Computed values

Calculations on the (100) surface plane of CoLa3 (space group Pnma) (d_slab = 3.5 Å) with HSE06 hybrid DFT yield a calculated band gap E_g of 0.0 eV. In the lab, bulk CoLa3 (Pnma) shows a band gap of 0 eV (a metal, no gap).
Calculations on the (100) surface plane of HgNaCsTe2 (space group I-4m2) (d_slab = 11.9 Å) with HISS+SOC yield a conduction band minimum below the vacuum level of 3.3 eV.
With r2SCAN meta-GGA, we obtain for the (11-20) surface plane of PdTiGe (space group P-6m2) (d_slab = 8.5 Å) a DOS within ~0.2 eV of E_F of 0.689 states/eV per atom.
With PBEsol+SOC, we obtain for In substituting for Al (site 1 of 3) in Pt2NiAl3 (space group R3m) (1 in 12) an energy of substitution of 1.2 eV.
With LDA (VWN), we obtain for the (111) surface of HoIn3 (space group Pm-3m) (5.3 Å film) a net magnetic moment μ of 0.9 μB per atom.
With HSE06 hybrid DFT, we obtain for the (10-10) surface of Zr3Pt2AuAl3 (space group P-62m) (17.7 Å film) a WF of 3.6 eV.
With MS0, we obtain for AgCaF4 (space group I4/mcm) (remark: doubtful: the average over energy may be far from the value at the Fermi level itself, and can even change the other way) a DOS within ~0.4 eV of E_F of 0.444 states/eV per atom.
Calculations on the (10-10) surface plane of Ge2Si (space group P-3m1) (13.7 Å layer with hydrogen surface passivation) with DFT-LDA yield a conduction band minimum below the vacuum level of 3.8 eV.
With DFT-LDA, we obtain for the (010) surface plane of W3Ti (space group Immm) (d_slab = 8.9 Å) a calculated band gap E_g of 0.0 eV.
With r2SCAN+rVV10, we obtain for Al2CaTe4 (space group Cccm) a calculated largest energy gap near the Fermi level of 1.752 eV and a calculated HOMO-LUMO energy gap ΔE_HL of 1.752 eV.
Calculations on the (010) surface plane of PtCoLa2Ge4 (space group Amm2) (d_slab = 6.4 Å) with HSE06 hybrid DFT yield a calculated band gap E_g of 0.0 eV.
With HSE06 hybrid DFT, we obtain for Ga substituting for Zn in BaZnSn (space group P63/mmc) (1 in 8) a DOS within ~0.4 eV of E_F of 0.302 states/eV per atom.
With HSE06 hybrid DFT, we obtain for the neutral S vacancy (site 3 of 3) in Zn4Cd2S3Se3 (space group P3m1) (48-atom host supercell) a mean outward relaxation of the nearest neighbours around the defect of -0.148 Å and a maximum change in position of a host atom of 0.707 Å.
With DFT (PBEsol), we obtain for a (100)-cut slab of Zn2Cd3S5 (~8 Å thick ({110} of the parent cubic lattice), outermost S replaced by Te) a VBM depth below vacuum of 4.9 eV.
Calculations on IrAsTe (space group P21/c) with GW (G₀W₀@r2SCAN) yield a calculated band gap E_g of 0.9 eV.
With r2SCAN meta-GGA, we obtain for the (100) surface plane of Ga5NP4 (space group Imm2) (d_slab = 7.4 Å) a γ_surf of 0.8 J/m^2.
Calculations on a nanosheet of ReMo4S9Te (space group Cm) (layer count 2) with r2SCAN meta-GGA yield a net magnetic moment μ of 0.0 μB per atom.
Calculations on As replacing N in PdCa4N2 (space group Cmcm) (25% As substitution) with r2SCAN meta-GGA yield a unit cell dimension a of 3.702 Å, a b-axis length of 12.35 Å, a length of lattice vector c of 13.10 Å, a mean distance between the dopant and its 6 nearest neighbours of 2.928 Å and a volume change per atom of 9.551 %.
With DFT-LDA, we obtain for a sheet of GaBNP a VBM depth below vacuum of 5.8 eV.
With r2SCAN meta-GGA, we obtain for Fe4RhNi3 (space group Pmma) a DOS within ~0.4 eV of E_F of 0.764 states/eV per atom, a DOS spin polarization near E_F of -61.55 % and a largest on-site spin moment of 3.115 μ_B.
With r2SCAN meta-GGA, we obtain for Ru2ZrSi2 (space group I4/mmm) a ΔH_f of -0.8 eV/atom.
Calculations on the neutral Pd vacancy in PdMg2 (space group I41/amd) (48-atom host supercell) with r2SCAN meta-GGA yield a DOS within ~0.4 eV of E_F of 0.379 states/eV per atom.
Calculations on Zn2HgSeTe2 (space group Cm) with PET-MAD-S 1.6+D3(BJ) (machine-learned potential) yield a ΔH_f of -0.5 eV/atom.
Calculations on N replacing C (site 2 of 8) in WSi7C8 (space group Pm) (site fraction 1/16) with r2SCAN meta-GGA yield a DOS within ~0.4 eV of E_F of 0.149 states/eV per atom.
With HISS, we obtain for PtRhCa6 (space group Amm2) a DOS within ~0.4 eV of E_F of 0.477 states/eV per atom.
Calculations on Pb substituting for Ca in CaAl2O4 (space group P21/m) (1 in 4) with DD-r2SCANH yield a calculated largest energy gap near the Fermi level of 6.725 eV and a calculated HOMO-LUMO energy gap ΔE_HL of 6.725 eV.
Calculations on RuPdFe2Nb12 (space group Fm-3) with DFT (PBEsol) yield an atomic volume of 16 Å^3/atom.
Calculations on a neutral O interstitial in Al6Y (space group P4/nbm) (28-atom host supercell) with LAK yield a DOS within ~0.4 eV of E_F of 0.248 states/eV per atom.
With HSE06 hybrid DFT, we obtain for a neutral native S interstitial in GaHfS (space group P4/nmm) (48-atom host supercell) a DOS within ~0.4 eV of E_F of 0.193 states/eV per atom.
With PET-OMat-S (machine-learned potential), we obtain for Al3Pd2Co (space group P4/mmm) (remark: without LO-TO splitting) a highest Γ-point phonon frequency of 356 cm^-1.
With r2SCAN meta-GGA, we obtain for a (110)-cut slab of Pd2Pt4Nb (film thickness ~11 Å, plane indexed on the ordered lattice, Au replacing the outermost Pd atoms) a WF of 5.2 eV.
Calculations on In replacing vanadium in VSrSi2O7 (space group P21/m) (site fraction 1/4) with LDA+U yield a total spin moment m_s of the cell of 2 μ_B and a largest on-site spin moment of 0.797 μ_B.